DFT results

Crystal  Space group  System  Theory  Result  expt.
(11-20) rhombohedral Ge<sub>7</sub>SnTe<sub>8</sub> surface  R3m  -  r2SCAN+rVV10  surface energy σ 0.46 J m⁻²  -
orthorhombic BReW  Ima2  -  r2SCAN, with independent particles  Im(ñ) of the film at 365 nm 2.88; optical constant n of the film at a wavelength of 365 nm 2.97  -
monoclinic BF<sub>7</sub>S  P2<sub>1</sub>/m  -  HSE06+D3  mean atomic volume 13.5 Å³ per atom  BF7S (Pnma): volume = 13.77 Å³/atom (diffraction)
LiSc2InS4  R-3m  -  r2SCAN  net magnetization 0.00 μB/atom  -
hexagonal As<sub>3</sub>In<sub>2</sub>IrSr<sub>2</sub>  P-6m2  -  r2SCAN  formation enthalpy -0.78 eV atom⁻¹  -
tetragonal O<sub>5</sub>TaV  P4/n  -  r2SCAN+U+rVV10  bulk modulus 61 GPa  -
orthorhombic As<sub>2</sub>Bi<sub>3</sub>Sb  Cmc2<sub>1</sub>  -  HSE06, intrinsic part, bands filled at 300 K  spin Hall conductivity (HSE06) 22 ħ/e S/cm; HSE06 spin Hall conductivity with spin polarization parallel to the spin current 29 ħ/e S/cm  -
hexagonal Fe<sub>2</sub>Ga  P6<sub>2</sub>22  -  r2SCAN  G 50 GPa; Young's modulus E 136 GPa  -
trigonal LaMgN<sub>4</sub>NbZn  P3<sub>1</sub>  -  HSE06  calculated energy band gap 3.10 eV  -
ScTiFeCo  F-43m  -  r2SCAN  calculated energy band gap 0.00 eV  -
LiMg6CoTa4O18  P3  (10-10) surface, no spin  r2SCAN+rVV10  surface energy σ 1.57 J m⁻²  -
orthorhombic BC<sub>5</sub>K  Amm2  temperature: 300  Boltzmann equation in PET-MAD, on a structure that the potential relaxed and DFT didn't  proportion of lattice thermal conductivity due to interband phonon tunnelling at 300 K (Boltzmann transport, machine-learned interatomic potential) 0.91 %; proportion of heat-carrying phonon scattering due to 4-phonon interactions at 300 K (Peierls-Boltzmann equation, machine-learning force field) 6.7 %; MLIP-BTE mean free path Λ<sub>50</sub> at 50% thermal conductivity accumulation at 300 K 45.0 nm; a-axis lattice thermal conductivity at 300 K (BTE, machine-learned potential) 6.32 W/m·K; phononic thermal conductivity κ<sub>ph</sub> parallel to the crystallographic b axis at 300 K from the BTE with a machine learning potential (MLP) 95.24 W/m·K; lattice thermal conductivity along the c axis at 300 K (BTE, MLIP) 102.73 W/m·K  -
tetragonal Hg<sub>3</sub>S<sub>4</sub>Zn  I-42m  temperature: 300  r2SCAN+rVV10  lattice thermal conductivity along the most conductive direction at 300 K (BTE, r2SCAN) 0.48 W/m·K; isotope-pure κ<sub>ph</sub> at T = 300 K, averaged over directions (BTE, r2SCAN) 0.46 W/m·K; proportion of heat-carrying phonon scattering due to four-phonon interactions in an r2SCAN BTE calculation at 300 K 45.0 %; phonon mean free path at which the normalized cumulative κ<sub>L</sub> reaches 0.5 (BTE with r2SCAN, T = 300 K) 5.4 nm; κ<sub>ph</sub>,a (300 K, r2SCAN BTE) 0.48 W/m·K; b-axis lattice thermal conductivity at 300 K from the Boltzmann transport equation with r2SCAN 0.48 W/m·K  -
Al3CrS6  R3  (01-15) surface  r2SCAN  surface energy σ 0.63 J m⁻²  -
cubic Ca<sub>3</sub>OSb  Pm-3m  -  r2SCAN  formation enthalpy -1.80 eV atom⁻¹  -
tetragonal Ge<sub>2</sub>MoV<sub>5</sub>  P-4m2  -  r2SCAN  net magnetization 0.00 μB/atom  -
Ge2OF5  C2  -  r2SCAN+rVV10  net magnetization 0.00 μB/atom  -
Lu3GaN  Pm-3m  spin-orbit: if heavy  Ziman's formula (on r2SCAN's electron-phonon coupling, with PBEsol's spin-orbit correction)  r2SCAN phonon-limited temperature coefficient of resistivity α at 300 K with any correction for spin-orbit coupling 0.371 % per K  -
monoclinic O<sub>8</sub>Pt<sub>3</sub>Sn  P2<sub>1</sub>/c  temperature: 300  Boltzmann equation in PET-MAD, on a structure that the potential relaxed and DFT didn't  proportion of lattice thermal conductivity due to interband phonon tunnelling at 300 K (Boltzmann transport, machine-learned interatomic potential) 1.61 %; proportion of heat-carrying phonon scattering due to 4-phonon interactions at 300 K (Peierls-Boltzmann equation, machine-learning force field) 3.6 %; MLIP-BTE mean free path Λ<sub>50</sub> at 50% thermal conductivity accumulation at 300 K 79.9 nm; a-axis lattice thermal conductivity at 300 K (BTE, machine-learned potential) 26.29 W/m·K; phononic thermal conductivity κ<sub>ph</sub> parallel to the crystallographic b axis at 300 K from the BTE with a machine learning potential (MLP) 23.45 W/m·K; lattice thermal conductivity along the c axis at 300 K (BTE, MLIP) 26.36 W/m·K  -
tetragonal InO  I4/mmm  -  r2SCAN+rVV10  ρ 6.03 g/cm^3; energy relative to competing phases 21 meV/atom; atomisation energy per atom 4.32 eV atom⁻¹  -
orthorhombic C<sub>4</sub>Th<sub>3</sub>Y  Cmmm  -  PBEsol  G 67 GPa; Young's modulus E 174 GPa  -
orthorhombic Al<sub>3</sub>GaN<sub>4</sub>  Pmn2<sub>1</sub>  -  r2SCAN  ρ 4.03 g/cm^3; energy relative to competing phases 2 meV/atom; atomisation energy per atom 5.48 eV atom⁻¹  -
hexagonal Hg<sub>3</sub>Mg<sub>5</sub>  P6<sub>3</sub>/mcm  -  r2SCAN  G 27 GPa; Young's modulus E 67 GPa  -
orthorhombic InPS  Pnma  -  r2SCAN+rVV10  bulk modulus 34 GPa  -